Simulation summary

According to HISS, Lu3Sb2S (P-3m1, No. 164) (at the lattice parameters of Sc3Sb2S) has a calculated band gap of 0.00 eV.
At the r2SCAN0 level, CdZnSe2 (P-4m2, No. 115) shows a calculated band gap of 2.76 eV. In the lab, CdZnSe2 (alloy, F-43m) shows a band gap of 2.1 eV (experimental value quoted from Adachi's 2009 compilation).
At the optB88-vdW level, CaPtPb2O6 (Cmmm) shows a calculated band gap of 0.00 eV.
According to PBEsol+D3+SOC, In2Al2SbAs3 (P-4m2) (-0.75% uniaxial strain along [001]) (remark: doubtful: the gap is so narrow that the bands may be crossed or inverted) has a calculated band gap of 0.10 eV.
At the HSE06+D3 level, MoCl6 (P-31m, No. 162) (P = 1.5 GPa) shows a calculated band gap of 1.82 eV.
According to HSE06, Sn2PbSi (P-6m2) (-1% uniaxial strain along [0001]) has a calculated band gap of 0.00 eV.
At the HSE06 level, In3AlPAs3 (R3m, No. 160) (-1.5% [1-100] uniaxial strain) shows a calculated band gap of 1.01 eV.
At the LDA+SOC level, AlB2As3 (I-4m2, No. 119) (P = 5 GPa) shows a calculated band gap of 0.36 eV.
At the HSE06 level, Mg2ZnSSe2 (Imm2) shows a calculated band gap of 3.27 eV.
At the HSE06 level, CaInAlCl5F (P1, No. 1) shows a calculated band gap of 4.95 eV.
According to LDA, TaNiGe (Pnma) has a calculated band gap of 0.00 eV.
According to HISS, BaSr2CaTe4 (P2/m) has a calculated band gap of 2.65 eV.
According to BEEF-vdW, ScSBr (C2/m, No. 12) has a calculated band gap of 2.30 eV.
According to MN12-SX, RuO4 (I-42m, No. 121) (P = 3 GPa) has a calculated band gap of 3.70 eV.
At the mTASK level, K3ScCl6 (R-3, No. 148) (+2.4% strain along [0001], no Poisson relaxation) shows a calculated band gap of 5.84 eV.
At the HSE12s level, B2S3 (Cmc2_1, No. 36) (-0.5% [100] uniaxial strain) shows a calculated band gap of 3.13 eV. When unstrained B2S3 (phase not stated) is measured, the band gap is 3.7 eV.
At the r²SCAN level, Co2NiSi6 (P-3m1, No. 164) shows a calculated band gap of 0.00 eV.
At the M06-2X level, Be2AgGaSe4 (I-42m) shows a calculated band gap of 5.38 eV.
At the LDA level, MgYPdAg (R3m, No. 160) (at the lattice parameters of MgLaPdAg) shows a calculated band gap of 0.00 eV.
According to HSEsol+SOC, Mg2Bi3As (C2, No. 5) (at the lattice parameters of Mg2Sb3As) has a calculated band gap of 0.16 eV.
According to r²SCAN, LaN (I-43m, No. 217) has a calculated band gap of 0.86 eV.
At the PBEsol level, MgHgZn3S5 (R3m, No. 160) (at the lattice parameters of CdHgZn3S5) shows a calculated band gap of 0.89 eV.
According to PBEsol+DMFT, GeVTe3 (R-3) (on the lattice of GeCrTe3) has a calculated band gap of 0.00 eV.
According to HSE06, Cu2HgGeS2Te2 (Fmm2) (-1.6% biaxial strain in the (010) plane) (remark: doubtful) has a calculated band gap of 0.63 eV.